DFT results

With DFT-r2SCAN, we obtain for intermetallic TbAuGa (No. 194) a shear modulus of 51 GPa and an elastic modulus of 130 GPa.
Calculations on SrBi2O6 (strontium bismuth oxide) (No. 162) with G0W0 from r²SCAN, before the exciton yield a calculated G₀W₀ quasiparticle gap (excitonic effects neglected) of 3.12 eV.
Calculations on potassium difluorophosphate (No. 80) with r²SCAN+rVV10 yield a magnetic moment per atom of 0.0 Bohr magnetons per atom.
With DFT-r2SCAN, we obtain for CaEuS2 (P4/mmm) a ΔEf of -2.4 eV per atom.
In the lab, HgIn2S4 (Fd-3m) shows a smallest direct gap of 1.75 eV (optical reflection). With DFT-PBE, we obtain for mercury indium sulfide (No. 227) a calculated smallest direct band-gap energy Eg,dir of 0.54 eV.
With r²SCAN+D4, we obtain for NbSeI3 (No. 13) a magnetic moment per atom of 0.0 Bohr magnetons per atom.
With DD-r²SCANH, we obtain for K2LiVO4 (potassium lithium vanadium oxide) (No. 12) a calculated bandgap energy of 7.8 eV.
Calculations on LiVTe2 (lithium vanadium telluride) (No. 12) with r²SCAN+rVV10 yield a magnetic moment per atom of 0.5 Bohr magnetons per atom.
With r²SCAN+rVV10, we obtain for Rb2NbClF6 (No. 42) an average volume per atom of 23 A^3/atom.
Calculations on VRh6GaH2 (vanadium rhodium gallium hydride) (No. 225) with DFT-r2SCAN yield a magnetic moment per atom of 0.0 Bohr magnetons per atom.
With DFT-r2SCAN, we obtain for CsInO2 (cesium indium oxide) (No. 15) a calculated smallest direct band-gap energy Eg,dir of 2.58 eV.
With r²SCAN+D4, we obtain for CuIrTe2 (copper iridium telluride) (No. 156) a theoretical density of 9.34 g/cc, an E_compound − E_competing phases of 256 meV per atom and a DOS at EF of 0.29 per eV per atom.